Q: What does DFT-PBEsol give for Sn incorporated on the Al sublattice (Sn_Al) in a sheet of aluminum chloride (substituted fraction x = 1/8)?
A: The IP is 5.76 eV.

Q: What does GAM give for monoclinic SrAgTaS₄ (space group P2₁/m)?
A: The volume is 27.7 A^3/atom.

Task: estimate the DFT-PBEsol result for the (100) surface of ZrPd5Ag2 (space group I4/mmm) (6.0 Å film).
Answer: electronic DOS in a window of about ±0.2 eV centered on the Fermi energy 0.514 states/eV per atom

Task: estimate the HSEsol result for hexagonal Sr₂NiCu (10-10) (space group P6₃/mmc) (7.2 Å thick film).
Answer: calculated E_gap 0.00 eV

Q: What does DFT-r2SCAN give for triclinic Sc₃Hf₉Al₂₂Ga₂ (space group P1) (mid pair)?
A: The minimum distance between the two gallium atoms is 4.554 angstrom.

Q: What does DFT-PBEsol give for triclinic RbCdGeAs₂ (010) (space group P-1) (15.6 Å thick film)?
A: The surface energy σ is 0.30 J/m^2.

Experiment gives Cu2HgSnS4 (I-42m) a band gap of 0.83 eV (powder, UV/Vis/NIR diffuse reflectance).
Task: estimate the DFT-HSE06 result for Cu2HgSnS4 (space group I-42m).
Answer: calculated largest energy gap near the Fermi level 0.848 eV and calculated E_LUMO − E_HOMO 0.848 eV

Task: estimate the SevenNet-l3i5 (machine-learned potential) result for monoclinic Pt₂AgIrCu₄Al₁₂ (space group Cm).
Answer: enthalpy of formation -0.49 eV/atom

Q: What does SevenNet-0 (machine-learned potential) give for Ta4Mo3 (space group R3m) (remark: without LO-TO splitting)?
A: The highest-frequency Γ mode without LO–TO splitting is 161 1/cm.

Q: What does DFT-HSE06 give for orthorhombic MgLa₂Zn₄In₃ (space group C222)?
A: The electronic DOS in a window of about ±0.4 eV centered on the Fermi energy is 0.315 states/eV per atom.

Q: What does HISS+SOC give for a sheet of BiSF (space group Pnma) (2 layers)?
A: The electron affinity χ is 4.34 eV.

Task: estimate the GAM result for monoclinic Ni₃Sn₂Sb₂ (010) (space group Cm) (4.0 Å thick film) (remark: doubtful: it includes the strain energy of another functional's geometry).
Answer: surface energy σ 0.69 J/m^2

Task: estimate the DFT-PBEsol result for the (100) surface of BeHg3S4 (space group I-42m) (11.2 Å film).
Answer: IP 6.29 eV

Task: estimate the HISS+SOC result for Cu2HgGeSSe3 (space group Cm).
Answer: calculated largest energy gap near the Fermi level 0.958 eV and calculated E_LUMO − E_HOMO 0.958 eV

Q: What does DFT-PBEsol give for Al substituting for Ga in VNiGa (space group P-6m2) (1 in 12)?
A: The electronic DOS in a window of about ±0.4 eV centered on the Fermi energy is 1.001 states/eV per atom, the near-E_F spin polarization is 2.60 % and the largest single-site spin moment (m_max) is 0.091 μB.

Q: What does HISS give for monoclinic MnFe₅CoGe (space group Pm)?
A: The electronic DOS in a window of about ±0.4 eV centered on the Fermi energy is 0.254 states/eV per atom, the near-E_F spin polarization is -21.05 % and the largest single-site spin moment (m_max) is 3.952 μB.